Simulation summary

1. W4Ge3Si5 in Cm, (010) in-plane biaxial strain of +2.4%: DFT-PBEsol volume per atom 14.5 Å3/atom
2. In3Al2BAs6 in P3m1: DFT-r2SCAN volume per atom 24.2 Å3/atom
3. Pb3ZnTe4 in R-3m: PET-MAD-S 1.6 (machine-learned potential) volume per atom 31.9 Å3/atom
4. Li2MoSe4 in Fd-3m: PBEsol+U volume per atom 22.6 Å3/atom
5. Rb2SrCdAs2 in P-4m2: DFT-PBEsol volume per atom 32.6 Å3/atom
6. MgCd3Hf4N8 in C2: DFT-r2SCAN volume per atom 15.1 Å3/atom
7. CsCl-type InLa in Pm-3m: PET-MAD-S 1.6 (machine-learned potential) volume per atom 30.5 Å3/atom
8. ZrSeS in P-4m2: SevenNet-l3i5 (machine-learned potential) volume per atom 25.4 Å3/atom
9. CsRb2RhO4 in I-4m2: DFT-HSE06 volume per atom 21.2 Å3/atom
10. CaTcF6 in Fm-3m: DFT-r2SCAN volume per atom 18.2 Å3/atom
11. YPd2Zn in P63/mmc: rMS-RPBEl volume per atom 18.6 Å3/atom
12. Fe14AlSn in Cmmm: DFT-r2SCAN volume per atom 12.4 Å3/atom
13. ThCr2Si2-type BaRh2As2 in I4/mmm: WC volume per atom 21.0 Å3/atom
14. HfGeO4 in Cmmm: DFT-r2SCAN volume per atom 10.9 Å3/atom; vs measured: HfGeO4 (I41/a): volume = 10.34 Å³/atom (diffraction)
15. zirconium pentatelluride in Cmcm: SCAN+rVV10 volume per atom 33.6 Å3/atom
16. Pd2Te3 in R-3m: rVV10 volume per atom 24.8 Å3/atom